Ge1 O4 Sn3 [Cm, #8] by rev-vdW-DF2 -> cell volume per atom 17 Å3/atom
Cd1 S2 Se2 Zn3 [P3m1, #156], under 8 GPa pressure by Stillinger-Weber (force field) -> cell volume per atom 20 Å3/atom
Cd4 Mg2 Se3 Te3 [P3m1, #156] by GGA-PBEsol -> cell volume per atom 30 Å3/atom
LiPSe2 [Cc] by r²SCAN+D3(BJ) -> cell volume per atom 21 Å3/atom
Ga1 N7 Sc6 [Immm, #71], biaxial ε∥ = -0.5%, (100) plane by GGA-PBEsol -> cell volume per atom 11 Å3/atom
tantalum(V) oxide [Cmmm, #65] by GGA-PBEsol -> cell volume per atom 14 Å3/atom [measured: Ta2O5 (Pmmm): volume 12.73 Å³/atom (diffraction)]
In1 N4 Sc2 Y1 [Pmm2, #25], biaxial ε∥ = -2%, (001) plane by GGA-PBEsol -> cell volume per atom 12 Å3/atom
CsCaH3 [Pm-3m], -1% biaxial strain in the (111) plane by CHGNet 0.3.0 (machine-learned potential) -> cell volume per atom 20 Å3/atom
Co4 Fe2 Pb1 Si1 [R-3m, #166], biaxial ε∥ = -0.5%, (0001) plane by PET-OMat-S (machine-learned potential) -> cell volume per atom 13 Å3/atom
zirconium(III) nitride [P63/mmc, #194], biaxial ε∥ = -1.6%, (0001) plane by PET-OMAD-S (machine-learned potential) -> cell volume per atom 11 Å3/atom [measured: unstrained ZrN (Fm-3m): volume 11.99 Å³/atom (diffraction)]
Ge1 Ta1 [F-43m, #216] by GGA-PBEsol -> cell volume per atom 24 Å3/atom
N2 V1 W1 [Pmm2, #25], biaxial ε∥ = +1.6%, (001) plane by GGA-PBEsol -> cell volume per atom 9 Å3/atom
Pt6 Si5 [P21/m, #11], under uniaxial strain of -1% in the [010] direction by r²SCAN -> cell volume per atom 15 Å3/atom
Li6PBi [P-6m2], +1.5% biaxial strain in the (0001) plane by PET-OMAD-S (machine-learned potential) -> cell volume per atom 18 Å3/atom
W2Mo2GeSi7 [P4mm], -1.2% biaxial strain in the (001) plane by PET-OMat-S (machine-learned potential) -> cell volume per atom 14 Å3/atom
rock-salt MgS [Fm-3m], -1.5% biaxial strain in the (001) plane by BLYP+D3 -> cell volume per atom 18 Å3/atom [measured: unstrained MgS (Fm-3m): volume 17.61 Å³/atom (diffraction)]
KNaGeF6 [F-43m], -1% biaxial strain in the (001) plane by GGA-PBEsol -> cell volume per atom 15 Å3/atom
Hf2NbC2N [P3m1] by r²SCAN+rVV10 -> cell volume per atom 12 Å3/atom
In2PN [P-4m2], at 2 GPa by GGA-PBE -> cell volume per atom 20 Å3/atom
lanthanum oxide iodide [P4/nmm, #129] by PET-OMat-S (machine-learned potential) -> cell volume per atom 28 Å3/atom [measured: volume 26.12 Å³/atom (diffraction)]
Hf1 Zr3 [Pm-3m, #221] by GGA-PBEsol -> cell volume per atom 22 Å3/atom
Au1 Si3 Sr1 [I4mm, #107], biaxial ε∥ = +0.75%, (001) plane by PET-OMAD-S (machine-learned potential) -> cell volume per atom 19 Å3/atom
silver aluminum disulfide [P3m1, #156], under uniaxial strain of -1% in the [1-100] direction by r²SCAN -> cell volume per atom 18 Å3/atom [measured: unstrained AgAlS2 (P3m1): volume 18.14 Å³/atom (diffraction)]
Bi1 Cu1 O2 [P4mm, #99], under 8 GPa pressure by GGA-PBEsol -> cell volume per atom 13 Å3/atom